HgMgSe₂ (Pm, #6), +1% biaxial strain parallel to (001) / DFT-PBEsol / lattice parameter along the a axis 6.057 Å / b-axis length 4.342 Å / length of lattice vector c 12.68 Å / D_calc 5.720 g/cm^3 / average nearest-neighbour interatomic distance 2.600 Å / shortest Mg–neighbor distance in the first coordination shell 2.575 Å
Ge₂ZrTiO₆ (Pmm2, #25) / DFT-PBE (remark: doubtful: it includes the strain energy of another functional's geometry) / formation energy -2.2 eV atom⁻¹
In2SbAs (P3m1) / DFT-PBEsol / cell volume per atom 31 Å³ per atom
SbSeI (Pnma) / PBE+D3(BJ) / cell volume per atom 31 Å³ per atom; vs experiment: volume = 31.15 Å³/atom (diffraction)
Zn₃HgS₃Te (Cm, #8) / DFT-PBEsol / formation energy -0.5 eV atom⁻¹
NbTaC₂ (Pmm2, #25), at the lattice parameters of TaNbN₂ / DFT-r2SCAN / average nearest-neighbour interatomic distance 2.228 Å / mean distance d_avg of the 6 nearest atoms from the C site 2.230 Å
HfB₂ (P6/mmm, #191), at the lattice parameters of AlB₂ / WC / density of states N(E) averaged over approximately EF ± 0.2 eV 0.089 states/eV per atom
ZrSi₃O₈ (C2, #5) / DFT-PBEsol / lattice parameter along the a axis 7.484 Å / b-axis length 7.623 Å / length of lattice vector c 7.550 Å / D_calc 2.340 g/cm^3 / average nearest-neighbour interatomic distance 1.649 Å / lattice parameter β (conventional cell) 90.05 deg
MoCrO₆, atomically thin sheet / HSEsol / computed minimum vertical band gap 2.807 eV
NbBiTe₄ (Imma, #74), +1% biaxial strain parallel to (010) / optB88-vdW / cell volume per atom 35 Å³ per atom
CuPt (Pm3̄m, #221) / DFT-r2SCAN (remark: doubtful: it includes the strain energy of another functional's geometry) / formation energy -0.1 eV atom⁻¹
Cd₂Co₃Fe₃C₂ (P4mm, #99) / DFT-r2SCAN / computed E_gap 0.0 eV
Pb₂LaNaO₆ (Amm2, #38) / DFT-PBEsol / cell volume per atom 15 Å³ per atom
Na₇AgO₄ (R3̄m, #166) / WC / average electron effective mass 0.44 m_0
TiRuSi (Pnma) / MACE-MPA-0 (machine-learned potential) (remark: doubtful: it relaxed to a cell whose proportions differ from the given one's by over 8%) / formation energy -0.8 eV atom⁻¹
Ir2Cu (I4/mcm), on the lattice of Al2Cu / DFT-PBEsol / average nearest-neighbour interatomic distance 2.462 Å / mean distance d_avg of the 15 nearest atoms from the Ir site 2.917 Å
HfMgO₃ (Pm3̄m, #221) / CHGNet 0.3.0 (machine-learned potential) (remark: without LO-TO splitting) / maximum zone-center phonon frequency (no LO-TO splitting) 669 cm-1
Zr₂HfGeO₈ (Amm2, #38) / DFT-PBE / formation energy -2.8 eV atom⁻¹
TiNbSi₄ (F222, #22) / optB88-vdW / density of states N(E) averaged over approximately EF ± 0.2 eV 0.262 states/eV per atom
BaPt2 (Fd-3m) / MACE-MPA-0 (machine-learned potential) / bulk modulus B0 95 GPa
Pt₂Fe₉Ge (Cmmm, #65) / DFT-PBE / cell volume per atom 13 Å³ per atom
CuZn2ScSe4 (I-42m) / DFT-PBEsol / computed minimum vertical band gap 1.331 eV
NbTaK₂O₆ (R3m, #160), at a pressure of 4 GPa / DFT-HSE06 / computed minimum vertical band gap 3.391 eV
Ni₃Co (Cmmm, #65) / MACE-MPA-0 (machine-learned potential) / min. optical phonon freq. at Γ (imag. as negative) 127.5 cm-1
In₂YN₃ (C2/c, #15), -4.5% equibiaxial strain in (001), other strain components zero / DFT-r2SCAN / elastic strain energy 82.32 meV per atom / mean in-plane stress (negative in compression) -23.86 GPa
Al₂NP (R3m, #160), -3% biaxial strain parallel to (0001) / MACE-MPA-0 (machine-learned potential) / min. optical phonon freq. at Γ (imag. as negative) 149.3 cm-1
NbHf₂TiO₈ (P2, #3), under uniaxial strain of +1.5% in the [010] direction / DFT-HSE06 / maximum site-projected spin moment 0.779 μ_B
Si₈C₃Ge₅ (Pm, #6) / DFT-r2SCAN / density of states N(E) averaged over approximately EF ± 0.4 eV 0.112 states/eV per atom
Be12Ni (I4/mmm) / DFT-r2SCAN / cell volume per atom 8 Å³ per atom
LiInO (P4/mmm, #123) / MACE-MPA-0 (machine-learned potential) / Voigt–Reuss–Hill shear modulus 31.23 GPa / isotropic Young's modulus in the Voigt–Reuss–Hill (VRH) scheme 81.81 GPa / C11 130.5 GPa / C12 13.92 GPa / C13 28.60 GPa / C33 292.2 GPa
In₆TeSSe₄, atomically thin sheet, in-plane uniaxial ε = +0.8%, ⊥ shortest lattice translation / HSE06@PBE (remark: doubtful) / ionisation energy 6.2 eV
SnMg₂GeN₄ (Pc, #7) / HSE06@PBE / computed E_gap 3.0 eV